Simulation summary

Cu2ZnSiS3Se (Cm) by PBEsol -> calculated widest DOS gap near the Fermi level E_F 1.011 eV, calculated energy gap between occupied and unoccupied states 1.011 eV
TlPbBr3 (Cmcm, orthorhombic), substitutional selenium impurity at the bromine site (SeBr) (2-fold site), site fraction 1/18 by r2SCAN -> calculated widest DOS gap near the Fermi level E_F 1.942 eV, calculated energy gap between occupied and unoccupied states 0.678 eV
Cd2SSe (Pmm2, orthorhombic) by HSE06 -> calculated widest DOS gap near the Fermi level E_F 1.675 eV, calculated energy gap between occupied and unoccupied states 1.675 eV
BaY2O4 (Cmcm, orthorhombic), substitutional actinium impurity at the barium site (AcBa), site fraction 1/4 by PBEsol -> calculated widest DOS gap near the Fermi level E_F 2.681 eV, calculated energy gap between occupied and unoccupied states 0.000 eV
Tl3VSe4 (I-43m, cubic), substitutional tellurium impurity at the selenium site (Te_Se), site fraction 1/16 by PBEsol -> calculated widest DOS gap near the Fermi level E_F 1.361 eV, calculated energy gap between occupied and unoccupied states 1.361 eV
Cu3VS3Te (R3m), Bi substituting for Te, 1 in 4 by HSE06 -> calculated widest DOS gap near the Fermi level E_F 1.196 eV, calculated energy gap between occupied and unoccupied states 0.000 eV
TlTaF6 (Fm-3m, cubic), substitutional hafnium impurity at the tantalum site (HfTa), site fraction 1/4 by DSH (remark: doubtful: the result may owe much to the strain of another method's geometry) -> calculated widest DOS gap near the Fermi level E_F 5.181 eV, calculated energy gap between occupied and unoccupied states 0.892 eV
KCa2O6I (R3, rhombohedral), substitutional cesium impurity at the potassium site (CsK), site fraction 1/4 by r2SCAN -> calculated widest DOS gap near the Fermi level E_F 3.200 eV, calculated energy gap between occupied and unoccupied states 3.200 eV
LiBaAlF6 (P312, trigonal), neutral neon at an interstitial site (Ne_i), supercell of 27 atoms by PBEsol+D3(BJ) -> calculated widest DOS gap near the Fermi level E_F 7.153 eV, calculated energy gap between occupied and unoccupied states 7.153 eV
MgHOF (Pnma, orthorhombic) by r2SCAN0 -> calculated widest DOS gap near the Fermi level E_F 8.118 eV, calculated energy gap between occupied and unoccupied states 8.118 eV
scheelite LuVO4, substitutional gold impurity at the vanadium site (Au_V), x_Au = 12.5% by DD-r2SCANH (remark: doubtful: the cell's symmetry or starting geometry may have kept it from a lower structure) -> calculated widest DOS gap near the Fermi level E_F 2.081 eV, calculated energy gap between occupied and unoccupied states 2.081 eV, cell spin magnetic moment 2 Bohr magnetons, maximum spin magnetic moment on a single atom 0.452 Bohr magnetons [experiment: undoped LuVO4 (I41/amd): band gap = 3.87 eV (luminescence excitation spectra)]
Rb2CdNiF6 (Fm-3m) by DD-r2SCANH (remark: not the ground state) -> calculated widest DOS gap near the Fermi level E_F 8.178 eV, calculated energy gap between occupied and unoccupied states 8.178 eV, maximum spin magnetic moment on a single atom 1.846 Bohr magnetons
In3Ga2AlN6 (P2, monoclinic), neutral nitrogen vacancy (VN) (next to 2 Ga and 2 In), supercell of 24 atoms by HSE06 (remark: doubtful) -> calculated widest DOS gap near the Fermi level E_F 1.750 eV, cell spin magnetic moment 0.500 Bohr magnetons, maximum spin magnetic moment on a single atom 0.034 Bohr magnetons
In2Al3PAs4 (I-4m2, tetragonal) by GW (G0W0 from r2SCAN) -> calculated widest DOS gap near the Fermi level E_F 1.787 eV, calculated energy gap between occupied and unoccupied states 1.787 eV
InS (Pnnm, orthorhombic), substitutional nickel impurity at the sulfur site (NiS), site fraction 1/16 by PBEsol (remark: doubtful: it relaxed to a cell whose proportions differ from the given one's by over 8%) -> calculated widest DOS gap near the Fermi level E_F 0.727 eV, calculated energy gap between occupied and unoccupied states 0.727 eV [experiment: undoped InS (orthorhombic, Pnnm): band gap = 1.9 eV]
Mg2Cd2SeTe3 (C2, monoclinic), neutral antisite magnesium on the cadmium sublattice (MgCd) (next to 4 Te), supercell of 32 atoms by DSH -> calculated widest DOS gap near the Fermi level E_F 2.537 eV, calculated energy gap between occupied and unoccupied states 2.537 eV